First-principles data

Q: What does r2SCAN give for In6O12W (R-3) (uniaxial ε_[1-100] = +1%, ε_⊥ = 0)?
A: The mean distance to the nearest neighbour is 2.030 Å, the shortest distance from O to its first shell of neighbours is 1.932 Å and the longest distance from O to its first shell of neighbours is 2.259 Å.

Q: What does rVV10 give for PaOBr3 (C2/m) (+1.2% shear strain between [100] and [010])?
A: The lowest optical phonon at the zone centre (negative if imaginary) is 27.34 cm⁻¹.

Q: What does PBE give for Ag3LiO6Rh2 (C2/m)?
A: The shortest distance from Rh to its first shell of neighbours is 2.003 Å and the longest distance from Rh to its first shell of neighbours is 2.005 Å.

Q: What does revPBE give for rock-salt SnTe (Fm-3m) (+1% biaxial strain in the (110) plane)?
A: The volume is 34.1 Å³/atom.
Experimentally, unstrained SnTe (Fm-3m) has a volume of 31.11 Å³/atom (diffraction).

Task: estimate the PBE result for NTi.
Answer: density of states within about 0.2 eV of the Fermi level 0.393 states/eV per atom and mean Fermi velocity 7.454 10⁵ m/s

Q: What does r2SCAN give for Ti4Si3Ge (Fmmm) (+2.4% uniaxial strain along [001], other dimensions held)?
A: The computed band gap is 0.00 eV.

Task: estimate the GFN1-xTB (tight binding) result for Ge3Si2Sn (Imm2) (uniaxially strained by -1% along [010]) (remark: without LO-TO splitting).
Answer: top optical phonon 356 cm-1

Q: What does WC give for Ba2As2O5 (P21/c)?
A: The mean electron mass is 1.01 m_e.

Q: What does r2SCAN+rVV10 give for BiFe2LaO6 (R3) (remark: doubtful: it includes the strain energy of another functional's geometry)?
A: The energy of formation is -2.13 eV/atom.

Q: What does LDA give for HfN6TiZr4 (Pm)?
A: The density of states within about 0.4 eV of the Fermi level is 0.344 states/eV per atom.

Task: estimate the RPBE result for B1 PbS.
Answer: volume 27.8 Å³/atom
In the lab, it shows a volume of 25.86 Å³/atom (120 K, diffraction).

Q: What does PBE give for a sheet of WReS4?
A: The density of states within about 0.2 eV of the Fermi level is 0.521 states/eV per atom.

Q: What does AM05 give for CO6Si2 (C2)?
A: The hole mass (harmonic mean over directions) is 2.598 m_e.

Q: What does PBE give for CoFe4Pt3 (I4/mmm) ((001) in-plane biaxial strain of -1.2%)?
A: The net moment is 1.72 μB/atom.

Q: What does MACE-MPA-0 (machine-learned potential) give for rock salt CTi (Fm-3m) (uniaxially strained by +1% along [001]) (remark: without LO-TO splitting)?
A: The top optical phonon is 462 cm-1.

Task: estimate the PBEsol result for RbNaH2O2 (Pm).
Answer: lattice constant a 4.214 Å, lattice constant b 4.015 Å, lattice constant c 5.914 Å, density 2.513 g/cm³, mean distance to the nearest neighbour 1.485 Å and β of the conventional cell 109.8 °

Q: What does RPBE give for Sn5C4Ge (P3m1) (remark: doubtful)?
A: The density of states within about 0.2 eV of the Fermi level is 0.247 states/eV per atom.

Task: estimate the PBE+D3(BJ) result for ordered Hf0.75Zr0.25S2 (C2/m).
Answer: lattice constant a 23.81 Å, lattice constant b 3.609 Å, lattice constant c 6.246 Å, density 5.662 g/cm³, mean distance to the nearest neighbour 2.537 Å and β of the conventional cell 105.2 °

Task: estimate the HSEsol result for c-S2Ti (P = 6 GPa).
Answer: computed band gap 0.00 eV
In experiments on S2Ti (C6 (CdI2 type), P-3m1) at ambient pressure, the optical gap is 0.7 eV (298 K, near-stoichiometric, slightly Ti-rich).

Q: What does HSE06@PBE give for ordered Ge0.5Si0.5O2 (P21/c) (uniaxially strained by +2.25% along [001])?
A: The computed smallest direct gap is 4.993 eV.

Q: What does PBE give for PtSi (F-43m)?
A: The bulk modulus is 123 GPa.

Task: estimate the PBEsol result for pyrochlore Hf2O7Y2 (Fd-3m) (P = 16 GPa).
Answer: lattice constant a 10.13 Å, density 8.266 g/cm³, mean distance to the nearest neighbour 2.067 Å, shortest distance from O to its first shell of neighbours 2.019 Å, longest distance from O to its first shell of neighbours 2.193 Å and change in volume -7.231 %

Task: estimate the WC result for CdMnSSe (Cm) (+1.2% [010]/[001] shear strain).
Answer: largest spin moment on one atom 4.000 μB

Q: What does SevenNet-l3i5 (machine-learned potential) give for Al3As3GaIn2N3 (Cm) (remark: without LO-TO splitting)?
A: The top optical phonon is 562 cm-1.